First-principles data

Within DFT-PBEsol, an ordered AlP$_{0.5}$Sb$_{0.5}$(11$\bar{2}$0) slab (P3m1, trigonal) (t$_{film}$ = 4.1 Å) is found to have a nearest-neighbor distance averaged over all atoms of 2.385 Å, a vertical distance between the film's topmost and bottommost nuclei of 2.997 Å and a minimum distance between any two atoms of 2.303 Å.
Within DFT-r2SCAN, a Li$_{2}$SnN$_{2}$(11$\bar{2}$0) slab (P$\bar{3}$m1, trigonal) (t$_{film}$ = 9.8 Å) is found to have an ionization potential of 4.50 eV.
Within DFT-PBE, a sheet of MnPS3 is found to have an ionization potential of 5.28 eV.
a fluorite-type PtAl$_{2}$(110) slab (t$_{film}$ = 12.6 Å) was studied in DFT-PBEsol (remark: doubtful: it includes the strain energy of another functional's geometry), where its specific surface energy equals 1.48 J/m^2.
Experimentally, In0.5Ga0.5N (alloy, wurtzite, P63mc) has a band gap of 1.75 eV (film, 295 K, optical absorption). ordered In$_{0.5}$Ga$_{0.5}$N (P3m1, trigonal) was studied in HSE06@PBE, where its calculated min. direct gap equals 1.380 eV.
Within BLYP, BiInAsSb (R3m, rhombohedral) is found to have a density of electronic states g(E) within roughly 0.4 eV on either side of the Fermi level of 0.576 states/eV per atom.
Within DFT-r2SCAN, Ga$_{3}$AlAs$_{3}$Sb (Pm, monoclinic) is found to have a length of lattice vector a of 7.094 Å, a lattice constant b of 4.096 Å and a c of 7.098 Å.
The (100) surface of In5AsSb4 (I-4m2) (7.0 Å film) was studied in DFT-PBE, where its EA equals 4.29 eV.
Within HSE06@PBE, the (010) surface of cotunnite-type CaH2 (Pnma) (7.1 Å film) is found to have an EA of 0.93 eV.
a SnSi$_{2}$Ge$_{3}$(11$\bar{2}$0) slab (P3m1, trigonal) (8.1-Å-thick slab passivated with hydrogen) was studied in DFT-r2SCAN, where its EA equals 3.27 eV.
Within DFT-PBE, a neutral cobalt-site vacancy (4-fold site) in Hf$_{4}$Co$_{7}$Ge$_{6}$ (Im$\bar{3}$m, cubic) (supercell size: 34 atoms) is found to have a density of electronic states g(E) within roughly 0.4 eV on either side of the Fermi level of 0.533 states/eV per atom.
Within RPBE, a neutral silicon-site vacancy in ordered Ge$_{0.75}$Si$_{0.25}$ (R$\bar{3}$m, rhombohedral) (supercell of 72 atoms, under silicon-rich conditions) (remark: doubtful: it includes the strain energy of another functional's geometry) is found to have an energy of formation of 2.03 eV.
A neutral oxygen-site vacancy (next to 3 Sn) in ordered Sn$_{0.5}$Ge$_{0.5}$O$_{2}$ (Pmn2$_{1}$, orthorhombic) (supercell size: 24 atoms) was studied in DFT-PBEsol, where its average displacement of first-nearest-neighbor atoms away from the defect site equals -0.032 Å and its largest displacement magnitude among host-lattice atoms equals 0.110 Å.
Within DFT-PBEsol, In$_{2}$AlGa$_{2}$As$_{4}$Sb (Cm, monoclinic) is found to have a formation energy referenced to the Cm phases of In$_{2}$Ga$_{3}$As$_{4}$Sb and In$_{2}$Al$_{3}$As$_{4}$Sb of 0.230 meV atom⁻¹.
Within DFT (LDA), an ultrathin sheet of SbVC$_{2}$ (R3m, rhombohedral) (1-layer) (remark: doubtful) is found to have an ionization potential of 6.32 eV.
Within DFT-PBE, GeCO$_{4}$ (Cc, monoclinic) is found to have an E$_{form}$ of -1.18 eV per atom.
a hcp Fe(0001) slab (t$_{film}$ = 7.6 Å) was studied in DFT (LDA) (remark: doubtful), where its density of electronic states g(E) within roughly 0.2 eV on either side of the Fermi level equals 1.586 states/eV per atom.
The (100) surface of GaAl4P5 (I-4) (8.7 Å film) was studied in HSE06@PBE, where its calculated VBM–CBM gap equals 1.31 eV.
Experimentally, CdGa2Se4 (I-4) has a volume of 25.28 Å³/atom (diffraction). Within DFT-PBEsol, defect chalcopyrite CdGa$_{2}$Se$_{4}$ (I$\bar{4}$, tetragonal) is found to have a V/N of 25.3 Å³ per atom.
Within DFT-PBEsol, a zincblende CdS(110) slab (F$\bar{4}$3m, cubic) (t$_{film}$ = 4.2 Å) is found to have a nearest-neighbor distance averaged over all atoms of 2.448 Å, a vertical distance between the film's topmost and bottommost nuclei of 2.436 Å and a minimum distance between any two atoms of 2.448 Å.
Within revTPSS, a sheet of PbS is found to have an ionization potential of 4.43 eV.
Within DFT-PBEsol, a silicon atom occupying an indium lattice site in ScInAl$_{2}$N$_{4}$ (I$\bar{4}$, tetragonal) (-1% biaxial strain in the (001) plane, 1/4 doping) is found to have a substitution energy of -0.72 eV.
Within DFT-r2SCAN, an O3-NaCoO$_{2}$(11$\bar{2}$0) slab (R$\bar{3}$m, rhombohedral) (t$_{film}$ = 4.3 Å) is found to have a work function of 3.49 eV.
A lithium atom occupying a magnesium lattice site in ordered Mg$_{2}$Si$_{0.5}$Ge$_{0.5}$ (P4/mmm, tetragonal) (substituted fraction x = 1/16) was studied in DFT-PBEsol (remark: doubtful: the moment doesn't fit the electron count, so bands are partly filled on this k-mesh), where its net spin magnetization integrated over the cell equals 0.729 Bohr magnetons and its largest on-site spin moment equals 0.078 Bohr magnetons.